{"compound": "cubic Be4Te3O", "space_group": "P-43m", "method": "DFT (LDA)", "remark": "doubtful: it includes the strain energy of another functional's geometry", "energy of mixing from BeTe and BeO in the F-43m structure [meV/atom]": 382.3}
{"compound": "Ba3Sr", "space_group": "Fm-3m", "method": "hybrid DFT (HSE06)", "volume [Å³/atom]": 65}
{"compound": "orthorhombic PbTi2SnO6", "space_group": "Amm2", "method": "SevenNet-0 (machine-learned potential)", "bulk modulus [GPa]": 58}
{"compound": "hexagonal MgMoN2", "space_group": "P63/mmc", "system": "+2.4% biaxial strain in the (11-20) plane", "method": "DFT (r2SCAN)", "lattice constant a [Å]": 2.956, "lattice constant c [Å]": 10.77, "density [g/cm³]": 6.144, "mean distance to the nearest neighbour [Å]": 2.138, "shortest distance from N to its first shell of neighbours [Å]": 2.125, "longest distance from N to its first shell of neighbours [Å]": 2.212, "expt.": "unstrained MgMoN2 (P63/mmc): a = 2.924 Å (powder XRD)"}
{"compound": "orthorhombic IrAgIn2", "space_group": "Pmmm", "method": "DFT (r2SCAN)", "density [g/cm³]": 12.06, "mean distance to the nearest neighbour [Å]": 2.864, "lattice constant a [Å]": 3.078, "lattice constant b [Å]": 3.721, "lattice constant c [Å]": 6.370, "mean distance from the Ag site to its 14 nearest neighbours [Å]": 3.114}
{"compound": "trigonal Pb3Zr2SnO9", "space_group": "P3m1", "method": "hybrid DFT (HSE06)", "calculated smallest direct gap [eV]": 4.198}
{"compound": "chalcopyrite zinc tin diphosphide", "system": "+3% uniaxial strain along [110]", "method": "DFT (r2SCAN)", "mean transverse strain [%]": -0.718}
{"compound": "monoclinic Ag6In", "space_group": "C2/m", "method": "DFT (LDA)", "remark": "doubtful: it includes the strain energy of another functional's geometry", "energy of formation [eV/atom]": 0.0}
{"compound": "tetragonal CuAgCoBr4", "space_group": "I-4", "system": "+3% uniaxial strain along [110]", "method": "PBEsol+SOC", "largest spin moment on one atom [μB]": 2.324, "largest orbital moment on one atom, in size [μB]": 0.175}
{"compound": "rhombohedral Be5STe4", "space_group": "R3m", "method": "DFT (r2SCAN)", "mean electron mass [m_e]": 0.39}
{"compound": "orthorhombic BaSrPdAg", "space_group": "Amm2", "system": "+2% biaxial strain in the (001) plane", "method": "PET-OMat-S (machine-learned potential)", "lowest optical phonon at the zone centre (negative if imaginary) [cm⁻¹]": 57.95}
{"compound": "cubic scandium(III) bromide", "space_group": "Pm-3m", "method": "DFT (LDA)", "volume [Å³/atom]": 34}